- Mo1 Pt3 Se10 Sn1 [P3m1]: GFN1-xTB (tight binding) calculated E_g 0.00 eV
- B2 Ce3 N3 Ni2 [I4/mmm], (001) in-plane biaxial strain of -0.5%: HISS calculated E_g 0.00 eV
- As2 Cu1 O6 [P-1], cell parameters taken from CuV₂O₆: HSE06 hybrid DFT calculated E_g 2.94 eV
- S1 Sr1 [Pm-3m], 3 GPa: r2SCAN meta-GGA calculated E_g 2.10 eV [measured: S1 Sr1 (Fm-3m) at ambient pressure: band gap 4.1 eV (298 K)]
- Co1 Ni1 P1 [P4/nmm], (100) in-plane biaxial strain of +1.5%: DFT-LDA calculated E_g 0.00 eV
- Au1 Pb1 Y1 [P6₃/mmc]: HSE12s+SOC calculated E_g 0.00 eV
- Hg5 S4 Se1 Te1 Zn1 [Pm], 0.5 GPa: DFT (PBEsol) calculated E_g 0.00 eV
- CdZnSnO4 [Pmma], -2% uniaxial strain along [001]: optB88-vdW calculated E_g 0.54 eV
- C₁₀H₁₀Br₄N₂Pt [C2/m], cell parameters taken from C₁₀H₁₀Cl₄N₂Pt: GW (G₀W₀@HSE06) calculated E_g 2.94 eV
- F12 P2 Pd1 [P-1], cell parameters taken from PdAs₂F₁₂: HSE06 hybrid DFT calculated E_g 2.99 eV
- Cd3 Hg1 S3 Te1 [R3m]: r2SCAN meta-GGA calculated E_g 0.00 eV
- Fe1 Mn2 Ni2 Pt1 [P3m1]: PBEsol+DMFT calculated E_g 0.00 eV
- NaScTe2 [P63/mmc]: mTASK calculated E_g 1.59 eV [measured: NaScTe2 (R-3m): band gap 1.2 eV (powder, optical absorption)]
- NiCuPt [Imma], at 4.5 GPa: HSE03 calculated E_g 0.00 eV
- Ag6 Al5 Ti1 [Cmmm]: DFT (PBEsol) calculated E_g 0.00 eV
- 2H-ScCuO2 [P63/mmc], +1.2% shear strain between [1-100] and [11-20]: HSE06 hybrid DFT calculated E_g 3.70 eV [measured: unstrained ScCuO2 (3-layer polytype, R-3m): optical gap 3.88 eV (powder, UV-vis absorption spectra)]
- C2 P2 Ti3 V1 [P-3m1], uniaxial [0001] strain of +3.6%, laterally clamped: r²SCAN-L calculated E_g 0.00 eV
- La4HF3Cl8 [Imm2], at 1.5 GPa: HSE12 calculated E_g 5.86 eV
- tetragonal BaMoO₄, uniaxial strain ε = +3% along [100]: r2SCAN meta-GGA calculated E_g 4.40 eV [measured: unstrained BaMoO4 (scheelite, I41/a): optical gap 4.5 eV (powder, ball-milled 5 h at 500 rpm, crystallite size 24 nm, UV-Vis absorption)]
- Mo1 O3 Sr1 [Imma], (001) in-plane biaxial strain of +1.6%, no out-of-plane cell relaxation: HSE06 hybrid DFT calculated E_g 0.00 eV
- Al3 Au5 [Cmmm], cell parameters taken from Pt₅Al₃: HSE06 hybrid DFT calculated E_g 0.00 eV
- FePt2Ag [P4/mmm], on the lattice of FePt2Zn: r2SCAN meta-GGA calculated E_g 0.00 eV
- Pt2 S6 Zr1 [C2/m]: MS-PBEl calculated E_g 1.13 eV
- NaAlSe2 [I-42d], +1.6% uniaxial strain along [110], other dimensions held: HSE06 hybrid DFT calculated E_g 3.62 eV